Calculated properties

CdGeO3 in R-3c, +1% biaxial strain in the (0001) plane by DFT-PBEsol (remark: without LO-TO splitting) => highest-frequency Γ mode without LO–TO splitting 700 cm⁻¹
cadmium mercury zinc telluride CdHgZnTe3 in P3m1 by DFT-PBE (remark: without LO-TO splitting) => highest-frequency Γ mode without LO–TO splitting 169 cm⁻¹
B2NP in P-4m2 by MACE-MPA-0 (machine-learned potential) (remark: doubtful: it relaxed to a cell whose proportions differ from the given one's by over 8%; without LO-TO splitting) => highest-frequency Γ mode without LO–TO splitting 607 cm⁻¹
copper aluminum fluoride CuAlF4 in Cmmm by PBE+D3(BJ) (remark: without LO-TO splitting) => highest-frequency Γ mode without LO–TO splitting 634 cm⁻¹
SnO (tin monoxide) in Pmn2_1, biaxial ε∥ = +1.2%, (010) plane by rVV10 (remark: without LO-TO splitting) => highest-frequency Γ mode without LO–TO splitting 466 cm⁻¹
BAl6PAs6 in Imm2 by PET-MAD-S 1.6 (machine-learned potential) (remark: without LO-TO splitting) => highest-frequency Γ mode without LO–TO splitting 570 cm⁻¹
3R-molybdenum diselenide, biaxial ε∥ = +0.75%, (0001) plane by rev-vdW-DF2 (remark: without LO-TO splitting) => highest-frequency Γ mode without LO–TO splitting 336 cm⁻¹; vs measured: MoSe2 (2H, P63/mmc): highest zone-centre phonon 353 cm⁻¹ (few layers, film, 2 layers, 300 K, confocal Raman)
sphalerite zinc selenide, biaxial ε∥ = +1.5%, (001) plane by DFT-PBE (remark: without LO-TO splitting) => highest-frequency Γ mode without LO–TO splitting 214 cm⁻¹; vs measured: unstrained ZnSe (zinc blende, F-43m): highest zone-centre phonon 205 cm⁻¹ (powder, 300 K, Raman scattering)
α-germanium by AM05 (remark: without LO-TO splitting) => highest-frequency Γ mode without LO–TO splitting 286 cm⁻¹; vs measured: highest zone-centre phonon 301 cm⁻¹ (Raman spectroscopy)
MgNiO2 in C2/m by rigid-ion Morse (force field) (remark: without LO-TO splitting) => highest-frequency Γ mode without LO–TO splitting 706 cm⁻¹
hafnium platinum selenide HfPt2Se6 in P-3m1 by PBE+D3(BJ) (remark: without LO-TO splitting) => highest-frequency Γ mode without LO–TO splitting 230 cm⁻¹
sulvanite copper niobium sulfide in P-43m, +2% axial strain in the [001] direction by AM05+U (remark: without LO-TO splitting) => highest-frequency Γ mode without LO–TO splitting 440 cm⁻¹; vs measured: unstrained Cu3NbS4 (P-43m): highest zone-centre phonon 440 cm⁻¹ (infrared reflectivity)